Calculated properties

Compound  Symmetry  Case  Method  Remark  Result  measured
LiHfPtAl  F-43m  -  evGW0@r2SCAN  -  calculated widest gap near the Fermi level 1.870 eV; calculated gap between filled and empty levels 1.870 eV  -
Sr2PdO4  Pbam  -  r²SCAN  -  calculated widest gap near the Fermi level 0.850 eV; calculated gap between filled and empty levels 0.850 eV  -
chalcopyrite AgGaSe2  I-42d  point defect Cd_Ag, 1 in 10  HSE  -  calculated widest gap near the Fermi level 1.198 eV; calculated gap between filled and empty levels 0.000 eV  undoped AgGaSe2 (chalcopyrite, I-42d): band gap = 1.83 eV (300 K)
wolframite-type ScTaO4  -  -  r2SCAN+D3(BJ)  -  calculated widest gap near the Fermi level 4.699 eV; calculated gap between filled and empty levels 4.699 eV  -
Sc2GaAl3N6  P4mm  -  r2SCAN+rVV10  -  calculated widest gap near the Fermi level 1.107 eV; calculated gap between filled and empty levels 1.107 eV  -
Hg2Zn3Se5  Cm  Te substituting for Se (site 2 of 5), 1 in 15  HSEsol  -  calculated widest gap near the Fermi level 1.093 eV; calculated gap between filled and empty levels 1.093 eV  -
ordered Sn0.25Ge0.75Se0.125Te0.875  P1  point defect v_Ge⁰ (site 3 of 6), 32-atom cell  GGA-PBEsol  -  calculated widest gap near the Fermi level 0.367 eV; calculated gap between filled and empty levels 0.000 eV  -
Cd2Zn4S3Se3  Pm  point defect I_Se (site 2 of 3), 1 in 6  HSE  -  calculated widest gap near the Fermi level 1.746 eV; calculated gap between filled and empty levels 0.000 eV  -
ZrMo2O8  C2/m  point defect Ta_Mo, 1 in 8  rVV10  doubtful: the cells may differ in a second way, such as a distortion that only some of them made, so their differences needn't come from the stated change  calculated widest gap near the Fermi level 2.706 eV; calculated gap between filled and empty levels 0.269 eV  -
BaB2GeO6  R-3  point defect Al_Ge, 1 in 7  HSE  -  calculated widest gap near the Fermi level 5.328 eV; calculated gap between filled and empty levels 0.483 eV; net spin moment of the cell 1 μB; largest spin moment on one atom 0.095 μB  -
RbFeS2O8  P-3  point defect S_i⁰, 36-atom cell  HSE  not the ground state  calculated widest gap near the Fermi level 2.045 eV; calculated gap between filled and empty levels 2.045 eV; net spin moment of the cell 15 μB; largest spin moment on one atom 4.226 μB  -
Cd2Zn3S2Te3  R3m  neutral Zn interstitial, 30-atom cell  PBEsol+D3  -  calculated widest gap near the Fermi level 0.673 eV; calculated gap between filled and empty levels 0.673 eV  -
bromellite (BeO)  -  point defect Si_Be, 1 in 24  r²SCAN  -  calculated widest gap near the Fermi level 3.688 eV; calculated gap between filled and empty levels 3.608 eV  undoped BeO (wurtzite, P63mc): band gap = 10.6 eV
In2Ga4P5As  P3m1  point defect Cd_Ga (site 2 of 4), 1 in 16  r2SCAN+rVV10  -  calculated widest gap near the Fermi level 1.080 eV; calculated gap between filled and empty levels 0.000 eV  -
Ba2CuTeO6  I4/mmm  point defect Nb_Te, 1 in 4  HSE  doubtful  calculated widest gap near the Fermi level 1.342 eV  -
trigonal LiNbO3  -  point defect Ca_Li, 1 in 8  r²SCAN  -  calculated widest gap near the Fermi level 3.462 eV; calculated gap between filled and empty levels 0.000 eV  undoped LiNbO3 (R3c): band gap = 4.0 eV (approximate)
β-TeO3  -  point defect Ta_Te, 1 in 8  GGA-PBEsol  -  calculated widest gap near the Fermi level 1.563 eV; calculated gap between filled and empty levels 0.000 eV  undoped TeO3 (VF3-type rhombohedral (phase I, beta-TeO3), R-3c): band gap = 3.25 eV (powder)
chalcopyrite AgAlTe2  -  -  M05-2X  -  calculated widest gap near the Fermi level 4.410 eV; calculated gap between filled and empty levels 4.410 eV  band gap = 2.35 eV (chalcopyrite)
In6PAs5  R3  -  r2SCAN+D4  -  calculated widest gap near the Fermi level 0.339 eV; calculated gap between filled and empty levels 0.339 eV  -
Mg2ZrO4  I4_1/amd  point defect Ga_Mg, 1 in 8  HSE  -  calculated widest gap near the Fermi level 5.261 eV; calculated gap between filled and empty levels 0.000 eV  -
Pb4Sn3S7  Imm2  point defect v_Pb⁰ (site 3 of 4), 28-atom cell  PBEsol0  -  calculated widest gap near the Fermi level 1.278 eV; calculated gap between filled and empty levels 1.278 eV  -
VNb4O12  P1  point defect Hf_Nb (site 2 of 4), 1 in 8  HSE  -  calculated widest gap near the Fermi level 2.753 eV; calculated gap between filled and empty levels 2.753 eV; net spin moment of the cell 1 μB; largest spin moment on one atom 0.806 μB  -
Rb2Si2Se5  C2/c  point defect v_Se⁰ (site 6 of 6), 36-atom cell  B3PW91  -  calculated widest gap near the Fermi level 3.748 eV; calculated gap between filled and empty levels 3.748 eV  -
Ca4NBiSe  Cmcm  point defect H_i⁰, 28-atom cell  vdW-DF3-opt1  -  calculated widest gap near the Fermi level 0.902 eV; calculated gap between filled and empty levels 0.000 eV  -